- InGaPSb (R3m), (11-20) surface, 6.3 Å film: optB88-vdW (remark: doubtful: it includes the strain energy of another functional's geometry) surface formation energy 0.47 J/m²
- CuNbO3 (R-3c), (11-20) surface, 5.1 Å film: MACE-MPA-0 (machine-learned potential) surface formation energy 0.44 J/m²
- wurtzite InN (P6₃mc, No. 186), (101̄0)-oriented surface, 6.1 Å film: DFT (PBE) calculated minimum direct band gap 0.791 eV [experiment: bulk InN (P63mc): band gap = 0.7 eV (photoluminescence)]
- orthorhombic PtSi (Pnma), (001) surface, 9.0 Å film: DFT (PBE) surface formation energy 1.43 J/m²
- Zn₅CdS₃Se₃ (P3m1, No. 156): r2SCAN+D4 calculated largest spacing between adjacent energy levels near the Fermi level 1.328 eV, calculated E_LUMO − E_HOMO 1.328 eV
- Ga₃InSe₄, Zn at the In position (Zn_In) in a sheet, 1 in 4: HSE06 hybrid DFT calculated largest spacing between adjacent energy levels near the Fermi level 1.501 eV, calculated E_LUMO − E_HOMO 0.780 eV, net spin magnetic moment per cell 1 Bohr magnetons, largest on-site spin moment 0.173 Bohr magnetons
- InGaPAs (R3m), neutral In vacancy, 28-atom cell, from the pure elements: SCAN (remark: doubtful: it includes the strain energy of another functional's geometry) E_form 2.99 eV
- GaInSSe (R3m, No. 160), freestanding sheet, 1 layer: r2SCAN+D4 (remark: doubtful: it includes the strain energy of another functional's geometry) formation energy per atom -0.65 eV/atom
- rock-salt ScN (Fm-3m), (001) surface, 8.9 Å film: DFT-LDA (remark: doubtful: it includes the strain energy of another functional's geometry) surface formation energy 1.62 J/m²
- ScMgAlO4 (Imma): B3LYP calculated VBM–CBM gap 6.47 eV
- SnSi₂ (I4₁/amd, No. 141), (100)-oriented surface, 4.1 Å film, hydrogen-capped: RPBE conduction band minimum below the vacuum level 3.18 eV
- Sn₂Co (I4/mcm, No. 140), Al at the Sn position (Al_Sn), 1 in 16: DFT (PBEsol) substitutional energy -0.26 eV